Simulation summary

LiGdHg30Se8S24 (space group Cm) by r2SCAN+rVV10 => calculated energy gap 0.00 eV
radium hafnium sulfide RaHfS3 (space group No. 140) by DD-r2SCANH with spin-orbit coupling => calculated energy gap 1.97 eV
wurtzite BeTe (space group P63mc) by HSE06+D3 => calculated energy gap 2.75 eV; vs measured: BeTe (zincblende, F-43m): band gap = 2.7 eV
Rb2CaSbO3F3 (space group No. 160) by hybrid DFT (HSE06) => calculated energy gap 4.58 eV
BiSb3S6 (space group P21/m) by hybrid DFT (HSE06) => calculated energy gap 1.51 eV
SrCa2B12O21 (space group No. 6) by DD-r2SCANH with spin-orbit coupling => calculated energy gap 10.74 eV
H4Si2C2OF2 (space group Imm2) by r2SCAN+rVV10 => calculated energy gap 5.59 eV
vanadium osmium boride V15OsB16 (space group No. 6) by DFT (r2SCAN) => calculated energy gap 0.00 eV
Li4Al3Sb2Te2I3 (space group No. 119) by hybrid DFT (HSE06) => calculated energy gap 2.15 eV
K40Cu7AsO16Se8 (space group No. 1) by HSEsol => calculated energy gap 1.28 eV
Y3Ge2Sb (space group No. 59) by DFT (r2SCAN) => calculated energy gap 0.00 eV
Ba15LaAcSn15O48 (space group P1), no spin by B3LYP => calculated energy gap 2.86 eV
barium iron tungsten oxide Ba2FeWO8 (space group No. 82) by hybrid DFT (HSE06) => calculated energy gap 3.47 eV
BaAg(SO4)2 (space group No. 12) by hybrid DFT (HSE06) => calculated energy gap 2.23 eV
vanadium oxide V3O7 (space group No. 9) by hybrid DFT (HSE06) => calculated energy gap 2.24 eV
InGa3As3P (space group No. 31) by hybrid DFT (HSE06) => calculated energy gap 1.37 eV